According to r²SCAN, AlB2-type YB$_2$ [P6/mmm, No. 191] has a resistivity at 300 K of 14.6 μΩ cm. As measured, it has a resistivity of 39 μΩ cm (298 K).
At the r²SCAN level, fluorite-type VH$_2$ (-0.5% biaxial strain in the (001) plane) shows a resistivity at 300 K of 14.1 μΩ cm.
According to PBEsol, trigonal Nb$_2$TiC$_3$ [P-3m1, No. 164] has a resistivity at 300 K of 18.2 μΩ cm.
According to PBEsol, hexagonal Zr$_2$RuN [P6$_3$/mmc, No. 194] (on the lattice of Zr2RuC) has a resistivity at 300 K of 46.3 μΩ cm.
At the r²SCAN level, trigonal HfMoCP [P3m1, No. 156] shows a resistivity at 300 K of 70.2 μΩ cm.
At the PBEsol level, TaNbC2 [P-6m2] (remark: doubtful) shows a resistivity at 300 K of 79.0 μΩ cm.
According to PBEsol, TiTaGe2 [P4/mmm] has a resistivity at 300 K of 45.0 μΩ cm.
According to r²SCAN, Ti2AlN [P63/mmc] (at 15 GPa) has a resistivity at 300 K of 14.3 μΩ cm. Experiment gives Ti2AlN (MAX phase, P63/mmc) at ambient pressure a resistivity of 25 μΩ cm (300 K, residual resistivity ratio 8.5).
According to r²SCAN, B2 AuZn (at 20 GPa) has a resistivity at 300 K of 4.7 μΩ cm. Experiment gives AuZn (Pm-3m) at ambient pressure a resistivity of 7.9 μΩ cm (298 K).
At the r²SCAN level, cubic Al [Fm-3m, No. 225] shows a resistivity at 300 K of 2.1 μΩ cm. In the lab, it shows a resistivity of 2.65 μΩ cm (polycrystal, 293 K, handbook value).
At the r²SCAN level, trigonal ZrWN [P3m1, No. 156] shows a resistivity at 300 K of 24.4 μΩ cm.
According to r²SCAN, B1 HfN has a resistivity at 300 K of 15.9 μΩ cm. In the lab, it shows a resistivity of 33 μΩ cm (fcc).
At the PBEsol level, tetragonal LaRhGa$_3$ [I4mm, No. 107] shows a resistivity at 300 K of 34.0 μΩ cm.
At the PBEsol level, tetragonal TaRhCo$_2$ [P4/mmm, No. 123] shows a resistivity at 300 K of 11.0 μΩ cm.
According to PBEsol, CsCl-type TaMo has a resistivity at 300 K of 4.2 μΩ cm.
According to r²SCAN, rocksalt HfC has a resistivity at 300 K of 13.1 μΩ cm. In the lab, it shows a resistivity of 37 μΩ cm (295 K, handbook value).
According to PBEsol, rocksalt ZrN (at 4 GPa) has a resistivity at 300 K of 10.6 μΩ cm. Experiment gives ZrN (fcc, Fm-3m) at ambient pressure a resistivity of 21 μΩ cm.
At the r²SCAN level, cubic Cu [Fm-3m, No. 225] (+2.25% biaxial strain in the (001) plane) shows a resistivity at 300 K of 1.8 μΩ cm. In the lab, unstrained Cu (fcc, Fm-3m) shows a resistivity of 1.68 μΩ cm (273 K).
At the PBEsol level, tetragonal NiAgCu$_2$ [P4/mmm, No. 123] shows a resistivity at 300 K of 3.2 μΩ cm.
At the PBEsol level, orthorhombic ZrSi$_2$ [Fddd, No. 70] (on the lattice of TiSi2) shows a resistivity at 300 K of 9.6 μΩ cm. Measurements on unstrained ZrSi2 (phase not stated) find a resistivity of 35 μΩ cm (single crystal, high-purity bulk).
According to PBEsol, gamma-TiAl [P4/mmm, No. 123] (+2% uniaxial strain along [110], other dimensions held) has a resistivity at 300 K of 20.7 μΩ cm. In the lab, unstrained TiAl (phase not stated) shows a resistivity of 48.5 μΩ cm (fused sample).
According to r²SCAN, HfVB2 [P4/mmm] has a resistivity at 300 K of 9.9 μΩ cm.
At the PBEsol level, hexagonal Mo$_2$CGe [P-6m2, No. 187] shows a resistivity at 300 K of 21.1 μΩ cm.
According to PBEsol, AlZrC2 [R-3m] (on the lattice of HfZrC2) has a resistivity at 300 K of 32.3 μΩ cm.
At the PBEsol level, tetragonal Zr$_2$Ni [I4/mcm, No. 140] shows a resistivity at 300 K of 65.8 μΩ cm.
At the PBEsol level, B2 ZrRu [Pm-3m, No. 221] (+3% biaxial strain in the (001) plane) shows a resistivity at 300 K of 8.3 μΩ cm.
According to r²SCAN, fcc Ag (-3% biaxial strain in the (001) plane) has a resistivity at 300 K of 1.7 μΩ cm. When unstrained Ag (fcc, Fm-3m) is measured, the resistivity is 1.63 μΩ cm.
According to PBEsol, trigonal HfWTiC$_3$ [P3m1, No. 156] (on the lattice of HfWVC3) has a resistivity at 300 K of 48.1 μΩ cm.
According to r²SCAN, hexagonal ScSe [P6$_3$/mmc, No. 194] (on the lattice of ScTe) has a resistivity at 300 K of 90.2 μΩ cm.
At the r²SCAN level, AlB2-type TaB2 [P6/mmm] shows a resistivity at 300 K of 11.7 μΩ cm. As measured, it has a resistivity of 33 μΩ cm (AlB2 type).
At the r²SCAN level, hcp Mg [P63/mmc] shows a resistivity at 300 K of 4.1 μΩ cm. When it is measured, the resistivity is 4.47 μΩ cm (hcp, 293 K).
According to r²SCAN, hexagonal RuCu [P-6m2, No. 187] (remark: doubtful) has a resistivity at 300 K of 16.6 μΩ cm.